SnMoHf [I4/mmm, No. 139] by PBEsol+DMFT -> calculated E$_g$ 0.00 eV
ZnAu$_2$Cl$_4$ [I-42m, No. 121] by HSE -> frequency of the lowest Γ-point optical mode (negative values denote imaginary frequencies) -39.01 cm-1
cubic CaGeO3 perovskite [Pm-3m] by AFQMC -> volume 10.4 Å^3/atom [experiment: CaGeO3 (Pnma): volume = 10.32 Å³/atom (diffraction)]
ScIn2S4Br [C2/m] by GGA-PBEsol (remark: doubtful: the gap is so narrow that the bands may be inverted) -> electron effective mass m* 0.53 m₀
GaNaS$_2$ [P-3m1, No. 164] by r²SCAN -> volume 18.5 Å^3/atom
La2AgAu [Amm2] by PET-MAD-S 1.6 (machine-learned potential) -> bulk modulus B$_0$ 56 GPa
Sn$_8$PtCu [C222, No. 21] by GGA-PBEsol -> bulk modulus B$_0$ 67 GPa
SiNH$_6$F [R3m, No. 160] by PBEsol+D3 (remark: without LO-TO splitting) -> highest phonon wavenumber at q = 0 (without LO–TO splitting) 2788 cm-1
Ga$_2$AuTi [P4/mmm, No. 123] by r²SCAN+rVV10 -> density of states within about 0.2 eV of the Fermi energy 0.451 states/eV per atom, average electron speed at the Fermi level 5.250 10⁵ m/s
AlZn$_7$ [Fm-3m, No. 225] by HSE -> density of states within about 0.2 eV of the Fermi energy 0.298 states/eV per atom
Zr$_4$N$_3$O [Cmmm, No. 65] by MACE-MPA-0 (machine-learned potential) (remark: without LO-TO splitting) -> highest phonon wavenumber at q = 0 (without LO–TO splitting) 563 cm-1
InHfSc$_2$C [P4/mmm, No. 123] by LDA (VWN) -> density of states within about 0.2 eV of the Fermi energy 0.411 states/eV per atom
ordered In$_{0.5}$Al$_{0.5}$Sb [R3m, No. 160], -0.8% uniaxial strain along [11-20] by r²SCAN -> strain-induced change in total energy 0.467 meV per atom, axial stress under uniaxial loading (tensile positive) -0.582 GPa
Hg$_3$BeS$_4$ [I-42m, No. 121], +1% biaxial strain in the (001) plane, other dimensions held by GGA-PBEsol -> average in-plane stress (σ$_{xx}$ + σ$_{yy}$)/2 (tensile > 0) 1.405 GPa
Al$_2$GaP$_3$ [P3m1, No. 156], -2.4% uniaxial strain along [0001], other dimensions held by HSE -> calculated E$_g$ 2.07 eV
BiPdBaO$_6$ [P312, No. 149], on the lattice of BaPdSbO6 by rev-vdW-DF2 -> density of states within about 0.2 eV of the Fermi energy 0.970 states/eV per atom